Simulation summary

1. HfZrN (hafnium zirconium nitride) [Pmn21]: r²SCAN modulus of rigidity 104 GPa, Young's modulus of elasticity 265 GPa
2. ordered Sb2Se0.75S2.25 [P-1]: r2SCAN+rVV10 density 4.91 g cm⁻³, formation energy with respect to competing phases 4 meV/atom, cohesive energy of the solid 3.22 eV atom⁻¹
3. Ba4Nb2WO12 [R-3m]: HSE06 electron Fermi-surface complexity factor calculated with the HSE06 hybrid functional 1, smallest principal electron effective mass (HSE06) 1.03 mₑ, me* (HSE06, heaviest direction) 6.41 mₑ, min[E_CB2(k) − E_CB1(k)] for k near the CBM (HSE06) 0.15 eV, assured electron complexity factor (HSE06) 1, assured conduction-band density of states effective mass at the HSE06 level 1.46 mₑ
4. Ba2Ru7O18 [P-1]: r2SCAN+U calculated VBM–CBM gap 0.84 eV
5. AgGaGe2Se6 (11-1) [Cc]: r2SCAN+rVV10 specific surface energy 0.32 J/m^2
6. intermetallic ScCo3Al2 [P-3m1]: PBEsol net spin moment 0.00 μB per atom
7. Sn4SCl6 [Cm]: HSE06 calculated minimum vertical gap between the valence and conduction bands 2.80 eV
8. MnCo5Ga4 [P4/mmm]: a learned potential, on slabs that it relaxed and DFT didn't Wulff-averaged surface energy from slabs optimized by a machine learning interatomic potential without DFT relaxation 2.055 J/m^2, area fraction of the dominant facet family in the Wulff shape (MLIP-relaxed slabs, no DFT relaxation) 44 %, Wulff shape flatness (MLIP-relaxed slabs, no DFT relaxation) 1, Wulff shape elongation (MLIP-relaxed slabs, no DFT relaxation) 1.02, sphericity Ψ of the Wulff construction from slabs optimized with a machine-learned interatomic potential and not with DFT 0.93
9. CuHg2GaSe4 [I-4], (103) surface: r2SCAN+rVV10 specific surface energy 0.49 J/m^2
10. Zn2FeCr3O8 [R-3m], (01-15) surface: r²SCAN (remark: may be polar) specific surface energy 1.65 J/m^2
11. ordered In0.25Ga0.75N [Cm]: r2SCAN, with faces that a learned potential relaxed and DFT didn't formation energy of a 5 nm nanoparticle from MLIP-relaxed slabs (no DFT relaxation) -0.249 eV atom⁻¹
12. ordered Mg0.5Zn0.5O [R-3m]: r2SCAN+rVV10 net spin moment 0.00 μB per atom
13. D022 TaPd3 (111): r²SCAN specific surface energy 2.24 J/m^2
14. Ti4CN [R-3m]: r²SCAN density 4.69 g cm⁻³, formation energy with respect to competing phases 69 meV/atom, cohesive energy of the solid 6.23 eV atom⁻¹, density of states at the Fermi level 0.88 per eV per atom
15. wurtzite GaN (10-10) [P63mc], atoms: as cut: band alignment in G0W0 (on r2SCAN's bands) E_vac − E_VBM at the G0W0 level 6.86 eV, G0W0 electron affinity 3.31 eV [experiment: electron affinity 4.06 eV ((10-10) face, scanning tunnelling spectroscopy in vacuum); GaN (P63mc): ionisation energy 7.5 eV (p-type; sum of electron affinity and band gap)]
16. BaIr2O6 (barium iridium oxide) [R3], (11-20) slab: RPBE RPBE-calculated oxygen adsorption energy ΔE_O* 1.271 eV, OOH adsorption energy (RPBE) 3.22 eV, RPBE adsorption energy difference ΔE_O − ΔE_OOH -1.95 eV
17. Pr2Zr2O7 pyrochlore: r²SCAN density 6.15 g cm⁻³, formation energy with respect to competing phases -39 meV/atom [experiment: density 6270 kg/m³]
18. Y15GaGe16O56 [Cm]: r²SCAN V/N 11.0 Å^3/atom
19. rhombohedral Bi2Te3: HSE06 calculated VBM–CBM gap 0.70 eV [experiment: band gap 0.15 eV (rhombohedral tetradymite, spectroscopy)]
20. Li2SrSiO4 [P3121]: an estimate of Ce³⁺'s light (r2SCAN+U ΔSCF and a learned potential's force constants) estimated Stokes shift of the Ce³⁺ emission 0.26 eV, estimated spectral width of each of the two luminescence bands of trivalent cerium at room temperature 218 meV
21. Ga2TeSe2 [I41md]: HSE06+D3 formation enthalpy -0.59 eV atom⁻¹
22. Ag3BiTe3 (silver bismuth telluride) [R-3]: r²SCAN density 7.54 g cm⁻³, formation energy with respect to competing phases 30 meV/atom, cohesive energy of the solid 2.66 eV atom⁻¹
23. Zr6N5 [C2/m], interstitial He: r²SCAN ΔM_tot of the cell on adding one He atom 0.00 μB
24. full-Heusler Co2HfGa (110): r²SCAN energy of oxygen adsorption with the regularized-restored SCAN (r²SCAN) functional -2.28 eV, energy of carbon adsorption with the regularized-restored SCAN (r²SCAN) functional 1.11 eV, difference in adsorption energies (C minus O) at the r²SCAN level 3.395 eV